Simulation summary

[PBEsol] Zr3Pt6Fe2Co [C2/m, #12]: D_calc = 14.87 g/cm³, average nearest-neighbor distance = 2.748 angstrom, unit-cell edge length a = 9.632 angstrom, cell parameter along the b axis = 5.520 angstrom, unit-cell parameter c = 6.785 angstrom, interaxial angle β in the conventional cell = 90.65 deg
[EAM (force field)] Ta2PtAl3 [R-3m] (remark: doubtful: it relaxed to a cell whose proportions differ from the given one's by over 8%): lowest optical-branch frequency at the BZ center (negative for an imaginary mode) = -46.79 cm^-1
[HSE06] CaMg3Si2 [Pn-3m, #224]: computed bandgap energy = 0.65 eV
[LDA] Na2ZnGeSeS3 [Cm]: conduction-band effective mass = 0.22 m₀
[PET-OMAD-S (machine-learned potential)] MgZrGa2 [P4/mmm]: bulk modulus K = 78 GPa
[PBEsol] Ca2InSn [P4/mmm]: lowest optical-branch frequency at the BZ center (negative for an imaginary mode) = 45.61 cm^-1
[TASK] AgInI4 [I-4, #82], at 3 GPa: computed bandgap energy = 2.71 eV
[HSE06] Ag2IrCuAl2 [F222, #22], on the lattice of Ru2IrCuAl2: electronic DOS in a window of about ±0.2 eV centered on the Fermi energy = 0.280 states/eV per atom
[PET-OMAD-S (machine-learned potential)] Ga3As3Te4Se2 [P-1, #2] (remark: without LO-TO splitting): highest-frequency Γ mode without LO–TO splitting = 167 cm^-1
[PBEsol] Y3Sc2InN6 [P2/m, #10]: atomic volume = 13.1 Å³/atom
[PBEsol] RuAgZn2 [P4/mmm], on the lattice of RuCuZn2 (remark: without LO-TO splitting): highest-frequency Γ mode without LO–TO splitting = 290 cm^-1
[HSE06] Ag2CdGeS2Te2 [C2, #5]: mean bond length at the Te site for 4-fold coordination = 2.763 angstrom
[r2SCAN] Ag2CuVTe4 [P-42m]: enthalpy of formation = -0.24 eV/atom
[HSE06] CaTiF6 [Fm-3m]: unit-cell edge length a = 8.265 angstrom, D_calc = 2.376 g/cm³, average nearest-neighbor distance = 1.918 angstrom
[HSE06] W5Fe [P4/mmm, #123]: electronic DOS in a window of about ±0.2 eV centered on the Fermi energy = 0.356 states/eV per atom, spin polarisation of the electronic states near the Fermi level = -1.98 %, arithmetic mean of the Voigt and Reuss shear moduli = 140.1 GPa, Young's modulus (Voigt–Reuss–Hill average) = 361.3 GPa, elastic tensor component C11 = 503.0 GPa, elastic tensor component C12 = 185.5 GPa
[r2SCAN] wolframite-type MgMoO4 [P2/c]: computed bandgap energy = 2.91 eV [experiment: MgMoO4 (C2/m): band gap = 4.97 eV (single crystal, optical absorption edge)]